Computed values

When BaTiO₃ (I4/m) is calculated with HSE06, the theoretical smallest direct gap is 4.017 eV. In the lab, BaTiO3 (tetragonal, P4mm) shows a smallest direct gap of 3.05 eV (single crystal, 298 K, from k^2 extrapolation, optical absorption edge).
When KH₂PO₃Te (Cm) is calculated with PBE0@PBE, the theoretical smallest direct gap is 4.913 eV.
We ran r²SCAN on FeSbTe (P2₁/c) (uniaxial ε_[100] = +2.25%, ε_⊥ = 0) and found that its theoretical smallest direct gap is 0.487 eV.
We ran WC on ScTaO4 (Cmmm) and found that its theoretical smallest direct gap is 2.597 eV.
When C₂₂H₁₅I₂O₆P (P1) is calculated with rVV10, the theoretical smallest direct gap is 2.597 eV.
We ran M06-HF on Cu₂AlGaSSe₃ (P1) and found that its theoretical smallest direct gap is 7.587 eV.
When Pb₅SnS₅Se (Pm) (uniaxial ε_[100] = +2%, ε_⊥ = 0) is calculated with HSE06, the theoretical smallest direct gap is 1.019 eV.
When CH₆BF₄N₃ (R3m) is calculated with HSE06+D3, the theoretical smallest direct gap is 7.482 eV. Measurements on it find an optical gap of 6.42 eV (UV transmission cut-off edge).
We ran HSE06 on Na3VTe4 (I-43m) and found that its theoretical smallest direct gap is 0.879 eV, its shear modulus (Hill average) is 3.40 GPa, its Young's modulus (Hill average) is 9.62 GPa, its elastic constant C11 is 28.69 GPa, its elastic constant C12 is 13.08 GPa and its elastic constant C44 is 1.80 GPa.
We ran PBEsol on Sr₄N₂FBr (R3̄m) and found that its theoretical smallest direct gap is 1.789 eV.
When CsNaGeF₆ (P312) is calculated with r²SCAN, the theoretical smallest direct gap is 6.965 eV.
When YLiO₂ (P6₃/mmc) is calculated with TASK, the theoretical smallest direct gap is 5.848 eV.
When SrGe3Te4 (Pm) (on the lattice of BaGe3Te4) is calculated with HSE06, the theoretical smallest direct gap is 0.953 eV and the median energy of the optical transitions is 3.170 eV.
We ran TASK on CuCoS₂ (P6₃/mmc) and found that its theoretical smallest direct gap is 1.070 eV.
When Mg₈Si₃GeO₁₆ (Pm) is calculated with r²SCAN, the theoretical smallest direct gap is 5.138 eV.
When Li₃PSe₄ (Pmn2₁) (-0.8% biaxial strain parallel to (010)) is calculated with rMS-RPBEl, the theoretical smallest direct gap is 2.490 eV.
When chalcopyrite CuAlTe₂ (+3% biaxial strain parallel to (001)) is calculated with PBEsol, the theoretical smallest direct gap is 0.956 eV. Experimentally, unstrained CuAlTe2 (I-42d) has a band gap of 2.06 eV.
We ran HSE06 on ScBiO3 (C2/m) and found that its theoretical smallest direct gap is 4.086 eV and its hole mass (harmonic mean over directions) is 1.644 m_e.
When K₃MgZn₂P₃O₁₂ (C2) (in the K₃MgZn₂As₃O₁₂ lattice) is calculated with PBEsol0, the theoretical smallest direct gap is 6.578 eV.
We ran PBE0-1/3+SOC on KIBr2 (R-3m) and found that its theoretical smallest direct gap is 4.204 eV.
When C₈H₁₀INO (P1̄) is calculated with GW (G₀W₀@r²SCAN), the theoretical smallest direct gap is 4.940 eV.
When C₂HgN₂ (I4̄2d) (external pressure of 4 GPa) is calculated with HSE06+D3, the theoretical smallest direct gap is 6.096 eV and the hole mass (harmonic mean over directions) is 2.129 m_e.
When Ba₂TlPCl₂ (P6̄m2) is calculated with GW (G₀W₀@PBE), the theoretical smallest direct gap is 1.443 eV.
When C₆H₄BCl₃N₂Se (C2/m) (external pressure of 6 GPa) is calculated with HSE06+D3(BJ), the theoretical smallest direct gap is 2.003 eV and the hole mass (harmonic mean over directions) is 1.249 m_e.
When wurtzite-kesterite Cu₂ZnSiS₄ (-3% biaxial strain parallel to (001)) is calculated with evGW0@PBEsol, the theoretical smallest direct gap is 2.793 eV. Measurements on unstrained Cu2ZnSiS4 (wurtz-stannite, Pmn21) find a smallest direct gap of 3.32 eV (300 K).
When scheelite LuNbO₄ (I4₁/a) is calculated with WC, the theoretical smallest direct gap is 3.828 eV.
We ran HSE06+D3 on Hf₃Br₂Cl₄ (P3m1) (-2.25% biaxial strain parallel to (0001)) and found that its theoretical smallest direct gap is 2.064 eV, its hole mass (harmonic mean over directions) is 0.516 m_e and its mean in-plane stress, positive in tension is -4.410 GPa.
We ran PBEsol on CdIn₂O₄ (R3m) (in the CdGa₂O₄ lattice) and found that its theoretical smallest direct gap is 0.853 eV.
We ran HSE06 on W2CrSe4Te2 (P3m1) (at 2 GPa) and found that its theoretical smallest direct gap is 1.250 eV.
We ran GLLB-SC on Cu₆SnMoS₈ (F4̄3m) (external pressure of 8 GPa) and found that its theoretical smallest direct gap is 1.667 eV.
When Rb₄NaInLi₂Te₄ (I4̄2m) is calculated with WC, the theoretical smallest direct gap is 1.418 eV.
We ran PBEsol on Sn₃Ge₅Se₂Te₆ (Cm) (remark: doubtful: the gap is so narrow that the bands may be crossed or inverted) and found that its theoretical smallest direct gap is 0.107 eV.